Formula	Symmetry	Case	lab value	Theory	Remark	Result
BaCaNI	Pmm2	-	-	PET-OMAD-S (machine-learned potential)	-	formation energy -1.04 eV per atom
Li2CuO2	C2/c	uniaxially strained by -1.5% along [100]	unstrained Li2CuO2 (Immm): density 3.68 g/cm³ (single crystal, X-ray diffraction)	LDA	-	lattice constant a 4.637 Å; lattice constant b 9.020 Å; lattice constant c 4.659 Å; density 3.807 g/cm³; mean distance to the nearest neighbour 1.861 Å; shortest distance from Cu to its first shell of neighbours 1.814 Å
TaNb2MoCo8	P-4m2	-	-	TPSS	-	calculated band gap 0.00 eV
LiCuPbN2	P-4m2	-	-	PBE	-	shear modulus (Hill average) 36.31 GPa; Young's modulus (Hill average) 95.50 GPa; elastic constant C11 150.9 GPa; elastic constant C12 91.37 GPa; elastic constant C13 45.52 GPa; elastic constant C33 124.9 GPa
SMoO6	P4/mmm	-	SMoO6 (C2/c): volume 14.02 Å³/atom (diffraction)	MACE-MPA-0 (machine-learned potential)	-	volume 11.9 Å³ per atom
Sc3In2N5	R-3m	uniaxially strained by -1% along [0001]	-	vdW-DF-C09	-	hole mass (harmonic mean over directions) 0.408 m_e
Ge2ScGaTe5	P3m1	-	-	revTPSS	-	calculated band gap 0.00 eV
TiF2Br2	Cmmm	biaxially strained by +2% in the (010) plane, cell otherwise fixed	-	PET-OMAD-S+D3(BJ) (machine-learned potential)	-	energy relative to the unstrained cell 8.715 meV/atom; mean in-plane stress, positive in tension 2.829 GPa
wurtzite GaN	-	-	highest zone-centre phonon 692 cm⁻¹ (300 K, inelastic x-ray scattering)	MACE-MPA-0 (machine-learned potential)	without LO-TO splitting	highest zone-center phonon 652 cm⁻¹
CsAgO	Cmcm	-	CsAgO (I4/m): volume 27.01 Å³/atom (diffraction)	MACE-MPA-0 (machine-learned potential)	-	volume 30.7 Å³ per atom
Hf2SSe3	-	sheet	-	MS2	-	calculated smallest direct gap 0.900 eV
SrAlSiH	P3m1	-	-	PBEsol	-	volume 18.5 Å³ per atom
rock-salt PbSe	Fm-3m	-	Poisson's ratio 0.291 (isotropic average of measured elastic constants), longitudinal speed of sound 3220 m/s (NaCl type), transverse speed of sound 1760 m/s (NaCl type), Debye temperature 156 K (0 K)	rev-vdW-DF2	-	Poisson's ratio (Hill average) 0.260; longitudinal speed of sound in a polycrystal 3.306 km/s; transverse speed of sound in a polycrystal 1.882 km/s; elastic Debye temperature 201.9 K
SiGe	R-3m	-2% uniaxial strain along [11-20]	-	HSE03	-	calculated smallest direct gap 1.300 eV
LiCu3O8	Amm2	-	-	PBEsol	-	formation energy -0.40 eV per atom
ZrTiS4	Cmmm	-	-	HSE03	doubtful: the step to a band edge, which was taken from another method's bands, may not hold here	calculated band gap 0.43 eV